DFT results

compound, symmetry, case, theory, result, experimental value
Nb3IrLa12O28, #6, -, HSE06, ΔEf -3.23 eV/atom, -
GaCuGeS4, #82, -, HSE06, calculated band gap Eg 2.16 eV, -
Zn2OsNi12Fe, #123, -, r2SCAN, FM stabilisation energy against the most favourable competing order 13 meV per magnetic atom, -
barium oxide (BaO), #63, -, r2SCAN, magnetic moment 0.00 Bohr magnetons per atom, -
Ba7Ta6O21, R-3m, -, r2SCAN+rVV10, theoretical density 8.31 g/cc; formation energy ΔEcp relative to the most competing phases 7 meV per atom; cohesive energy (E_coh) 7.03 eV/atom; Fermi-level density of states 0.11 per eV per atom, -
Bi4Ga2O9, P21/c, -, r2SCAN, atomic volume 16.2 Å3/atom, -
Ru2Ba5O9I2, #194, -, r2SCAN+rVV10, site magnetic moment (max.) 1.41 μB; net magnetization 0.00 T; FM stabilisation energy against the most favourable competing order -24 meV per magnetic atom, -
W2Cs3Si2N8, #115, (100) face, r2SCAN, E_surf 0.98 J m⁻², -
Fe4Ti2GeSi, #123, "(113) face, nonmagnetic calculation", PBEsol, E_surf 3.01 J m⁻², -
BiNi11TiZr35N12, #25, -, r2SCAN, atomic volume 16.3 Å3/atom, -
boron oxide (B2O3), #148, -, HSE06, calculated band gap Eg 6.40 eV, B2O3 (phase not stated): band gap 9.0 eV
triiron tetraselenide (Fe3Se4), #12, -, r2SCAN, atomic volume 20.1 Å3/atom, volume 17.70 Å³/atom (diffraction)
Hf2MnSrS6, #12, neutral S vacancy, r2SCAN, vacancy-induced change in total magnetic moment 0.25 μB, -
Mo8Pd7Nb4Se8S16, #160, "(0001) face, slab: large", the study of adsorption in BEEF-vdW (on RPBE's structures), BEEF-vdW ensemble uncertainty in the O adsorption energy 0.06 eV; BEEF-vdW ensemble standard deviation of the OOH adsorption energy 0.31 eV; BEEF-vdW ensemble uncertainty in the adsorption energy difference between O and OOH 0.29 eV, -
Ga3Co4Ta, #59, (001) face, r2SCAN, E_surf 1.40 J m⁻², -
Be5Ge2Si3N10, Pna21, -, r2SCAN, atomic volume 8.7 Å3/atom, -
AcGa2, P6/mmm, -, r2SCAN+rVV10, theoretical density 7.89 g/cc; cohesive energy (E_coh) 4.07 eV/atom; Fermi-level density of states 0.447 per eV per atom, -
Al2Ga2ZnMgTe2Se6, #5, -, HSE06, calculated direct band gap 2.73 eV; calculated band gap including spin-orbit coupling 2.56 eV, -
CaB3N, #127, -, HSE06, calculated direct band gap 0.50 eV, -
Mn2Pa, #63, -, r2SCAN, theoretical density 10.75 g/cc; formation energy ΔEcp relative to the most competing phases -32 meV per atom; cohesive energy (E_coh) 4.28 eV/atom; Fermi-level density of states 0.90 per eV per atom, -
Cs12LiAg5BiTa5Te24, F222, -, r2SCAN, atomic volume 42.4 Å3/atom, -
ZnTa2O6, Pbcn, -, DD-r2SCANH with spin-orbit coupling, calculated band gap Eg 6.20 eV, band gap 4.36 eV
silicon diiodide (SiI2), #176, (11-21) face, r2SCAN+rVV10, E_surf 0.28 J m⁻², -
Hf4Ge5Se5, #139, -, r2SCAN+rVV10, atomic volume 19.4 Å3/atom, -
monoclinic InSe, C2/m, interstitial H, the study of a defect in HSE06 (with r2SCAN+rVV10's lattice and size correction), donor ionisation energy EC − ED calculated with HSE06 0.48 eV; HSE06 defect acceptor level above the VBM 1.18 eV; deepest defect transition level measured from the nearer of the VBM and CBM (HSE06) 0.48 eV; HSE06 formation energy of H_i⁺ at the VBM (H2 gas reference) 0.93 eV, -
Ir3TaLi, #166, -, r2SCAN, calculated band gap Eg 0.00 eV, -
Al3Ni2La, #63, -, r2SCAN, bulk modulus B0 106 GPa, -
Cs8S4H7Se3F, #6, -, HSE06, calculated band gap Eg 3.67 eV, -
Al3FeLa4O12, #167, -, r2SCAN+U, shear modulus 96 GPa; tensile modulus 248 GPa, -
BaHf(BO3)2, R-3, -, HSE06, atomic volume 13.1 Å3/atom, "BaHf(BO3)2 (R3c): volume 13.00 Å³/atom (295 K, diffraction)"
Cr4Si2O9F2, #150, -, r2SCAN+U+rVV10, magnetic moment 0.00 Bohr magnetons per atom, -
Pd16Ta3Ti9, #123, -, r2SCAN, FM stabilisation energy against the most favourable competing order -71 meV per magnetic atom, -